Calculated properties

Compound  Symmetry  Case  Theory  Atomic volume [Å³/atom]  measured
Pd9PtFe2  P4/mmm, No. 123  -  LDA  14  -
InScYN3  P3m1, No. 156  ε_biax = +1.5% in the (0001) plane  PET-OMAD-S (machine-learned potential)  13  -
cubic perovskite SnCsF3  -  -  SevenNet-l3i5 (machine-learned potential)  22  SnCsF3 (P21/c): volume = 22.72 Å³/atom (296 K, diffraction)
Ta3N5  Cmcm  -3% biaxial strain in the (001) plane  PBEsol  12  unstrained Ta3N5 (Cmcm): volume = 12.82 Å³/atom (diffraction)
AsTe  Fm-3m, No. 225  -  PBEsol  25  -
rock-salt VC  Fm-3m, No. 225  -  CHGNet 0.3.0 (machine-learned potential)  9  volume = 9.14 Å³/atom (diffraction)
Zr2Hf3N5  R-3m, No. 166  uniaxial [1-100] strain of -1%  r2SCAN  12  -
TaP2  C2/m, No. 12  -  SevenNet-0 (machine-learned potential)  16  -